Calculated properties

At the HSE level, the (100) facet of Ga₃AsSb₂ (space group Imm2, No. 44) (4.3 Å film) shows an E_vac − E_VBM of 5.39 eV.

According to vdW-DF2, the (001) facet of LaNbO₄ (lanthanum niobium oxide) (space group I4₁/a, No. 88) (5.7 Å film) has an E_vac − E_VBM of 6.92 eV.

At the RPBE level, the (11-20) facet of ordered Mg₀.₂₅Zn₀.₇₅S (space group P3m1, No. 156) (3.8 Å film) shows an E_vac − E_VBM of 6.38 eV.

At the r²SCAN level, the (010) surface of InAl3As4 (space group Cm) (6.1 Å film) shows an E_vac − E_VBM of 5.60 eV.

According to GGA-PBE, a two-dimensional crystal of InTe (indium telluride) has an E_vac − E_VBM of 5.28 eV.

According to GGA-PBEsol, the (111) facet of diamond cubic Si (space group Fd-3m, No. 227) (9.4 Å film, hydrogen-capped) has an E_vac − E_VBM of 4.79 eV.

At the GGA-PBE level, the (11-20) facet of wurtzite BeO (space group P6₃mc, No. 186) (10.8 Å film) shows an E_vac − E_VBM of 7.79 eV.

According to AM05, the (11-20) surface of InGaZnO4 (space group R3m) (6.6 Å film) has an E_vac − E_VBM of 6.22 eV.

At the HSE06@PBE level, a sheet of In5GaSe6 (space group Cm) (2 layers) (remark: doubtful) shows an E_vac − E_VBM of 6.04 eV.

Experiment gives TiO2 (anatase, I41/amd) an ionisation energy of 7.3 eV (valence band maximum relative to vacuum). At the PBE+U level, the (100) facet of TiO₂-B (17.3 Å film) shows an E_vac − E_VBM of 7.22 eV.

At the optB88-vdW level, a sheet of HfS3 (space group P21/m) (2 layers) shows an E_vac − E_VBM of 5.97 eV.

According to rev-vdW-DF2, a two-dimensional crystal of sudovikovite (PtSe₂) (1 layer) has an E_vac − E_VBM of 5.85 eV.

At the r²SCAN+rVV10 level, the (010) facet of CoAuC₂Se₂ (space group Pc, No. 7) (5.6 Å film) shows an E_vac − E_VBM of 4.75 eV.

According to GGA-PBE, a sheet of W2MoS3Se3 (remark: doubtful) has an E_vac − E_VBM of 5.28 eV.

According to GGA-PBEsol, the (11-20) facet of ordered ZnS₀.₅Se₀.₅ (space group P3m1, No. 156) (3.9 Å film) has an E_vac − E_VBM of 6.14 eV.

In experiments on GeSe (orthorhombic layered, Pnma), the ionisation energy is 5.48 eV (XPS). According to DFT-LDA, a two-dimensional crystal of orthorhombic GeSe (2 layers) has an E_vac − E_VBM of 4.78 eV.

When AlAs (F-43m) is measured, the ionisation energy is 6 eV. According to GGA-PBEsol, the (110) facet of B3 AlAs (4.1 Å film) has an E_vac − E_VBM of 5.66 eV.

According to GGA-PBEsol, the (100) facet of ordered Sn₀.₅Si₀.₅O₂ (space group P2₁, No. 4) (9.3 Å film) has an E_vac − E_VBM of 8.15 eV.

According to HSEsol, the (11-20) facet of ordered AlP₀.₅As₀.₅ (space group R3m, No. 160) (7.9 Å film) has an E_vac − E_VBM of 6.04 eV.

At the PW91 level, a two-dimensional crystal of HfSeS (space group Cm, No. 8) (2 layers) (remark: doubtful) shows an E_vac − E_VBM of 6.09 eV.

According to HSE06@PBE, a two-dimensional crystal of PbBrI (space group P3m1, No. 156) (1 layer) (remark: doubtful) has an E_vac − E_VBM of 7.31 eV.

According to r²SCAN+rVV10, a two-dimensional crystal of ordered MoS₁.₅Se₀.₅ (space group P2₁/m, No. 11) (3 layers) (remark: doubtful) has an E_vac − E_VBM of 5.22 eV.

According to DFT-LDA, the (111) facet of PbF₂ (lead fluoride) (space group Fm-3m, No. 225) (6.8 Å film) has an E_vac − E_VBM of 6.83 eV.

At the SCAN level, the (010) facet of BeCd₂SSe₂ (space group Imm2, No. 44) (6.1 Å film) shows an E_vac − E_VBM of 5.41 eV.

At the GGA-PBEsol level, the (100) facet of ordered Si₀.₅Ge₀.₅ (space group Iba2, No. 45) (10.2 Å film, hydrogen-capped) shows an E_vac − E_VBM of 4.09 eV.

At the HSE level, a two-dimensional crystal of GeC (space group P6₃/mmc, No. 194) (5 layers) shows an E_vac − E_VBM of 5.34 eV.

According to HSE06@PBE, a two-dimensional crystal of Zn₂PCl (remark: doubtful) has an E_vac − E_VBM of 4.69 eV.

According to DFT-LDA, the (10-10) facet of Cs₂ZrF₆ (cesium zirconium fluoride) (space group P-3m1, No. 164) (10.7 Å film) has an E_vac − E_VBM of 7.62 eV.

At the GGA-PBEsol level, the (11-20) facet of ordered Mg₀.₇₅Zn₀.₂₅O (space group R-3m, No. 166) (7.5 Å film) shows an E_vac − E_VBM of 4.66 eV.

According to GGA-PBE, the (11-20) facet of HfSiC₂ (space group R3m, No. 160) (8.3 Å film) has an E_vac − E_VBM of 3.76 eV.

In experiments on GeS (orthorhombic layered, Pnma), the ionisation energy is 5.74 eV (XPS). At the PBE0@PBE level, a two-dimensional crystal of orthorhombic GeS (space group Pnma, No. 62) (2 layers) shows an E_vac − E_VBM of 5.78 eV.

At the DFT-LDA level, a two-dimensional crystal of As₂Se₃ (space group C2/m, No. 12) (2 layers) shows an E_vac − E_VBM of 5.30 eV.